Task: estimate the B3LYP result for weissbergite (thallium antimony sulfide) (based on the r²SCAN-rVV10 crystal structure) (remark: it relaxed far from the starting structure).
Answer: calculated direct gap E$_{g}$^dir 2.36 eV
Experiment gives TlSbS2 (P-1) a smallest direct gap of 1.69 eV (300 K, reflectivity).

Task: estimate the vdW-DF-cx result for monoclinic InSb$_{2}$Se$_{4}$Br (No. 12).
Answer: calculated E$_{gap}$ 0.93 eV
Measurements on InSb2Se4Br (C2/m) find a band gap of 1.35 eV (UV-vis diffuse reflectance).

Task: estimate the SCAN result for rhombohedral BaLiB$_{9}$O$_{15}$ (No. 167).
Answer: calculated direct gap E$_{g}$^dir 6.17 eV

Q: What does optB86b-vdW give for orthorhombic BaV$_{2}$O$_{6}$·H$_{2}$O (No. 19)?
A: The bulk modulus K is 35 GPa.

Q: What does r2SCANh give for orthorhombic yttrium orthoferrite?
A: The a-axis lattice constant is 5.585 Å, the unit-cell edge length b is 7.591 Å and the lattice parameter c is 5.266 Å.
In experiments on YFeO3 (Pnma), a = 5.588, b = 7.595, c = 5.274 Å (diffraction, on the paper's own axes).

Q: What does MS2 give for AlH3 (R-3c)?
A: The a-axis lattice constant is 4.393 Å and the lattice parameter c is 11.723 Å.
As measured, it has a = 4.449, c = 11.804 Å (powder).

Q: What does RPBE give for rock-salt LaP (Fm-3m)?
A: The a-axis lattice constant is 6.101 Å.
When it is measured, a = 6.035 Å (B1).

Task: estimate the RPBE result for Al$_{2}$Ca$_{3}$Si$_{3}$O$_{12}$ garnet.
Answer: isotropic shear modulus 91.0 GPa, Young's modulus of a randomly oriented polycrystal 225 GPa, Poisson coefficient ν in the isotropic approximation 0.234, elastic constant C$_{11}$ 266 GPa, elastic constant C$_{12}$ 78.4 GPa and elastic constant C$_{13}$ 78.4 GPa
Measurements on it find a shear modulus of 107.4 GPa (cubic garnet, ceramic, ultrasonic interferometry), a Poisson's ratio of 0.237 (grossular garnet, 300 K, isotropic average from elastic moduli), a C11 of 318.9 GPa (grossular garnet, single crystal, 300 K) and a C12 of 91.2 GPa (grossular, garnet, single crystal, 298 K, 99 mol% grossular).

Task: estimate the revPBE result for PbHfO3 (Pbam).
Answer: isotropic shear modulus 65.8 GPa, Young's modulus of a randomly oriented polycrystal 163 GPa, Poisson coefficient ν in the isotropic approximation 0.239, elastic constant C$_{11}$ 154 GPa, elastic constant C$_{12}$ 57.5 GPa and elastic constant C$_{13}$ 47.5 GPa

Q: What does DFT-r2SCAN give for tetragonal spinel trimanganese tetraoxide?
A: The formation enthalpy is -2.09 eV per atom.
As measured, it has a formation enthalpy of -1387.8 kJ/mol (298 K).

Q: What does BEEF-vdW give for hexagonal Pb$_{3}$Sc$_{5}$ (No. 193)?
A: The magnetic moment is 0.00 μB per atom.

Task: estimate the DFT-r2SCAN result for wurtzite-stannite copper cadmium germanium sulfide (No. 31).
Answer: formation enthalpy -0.52 eV per atom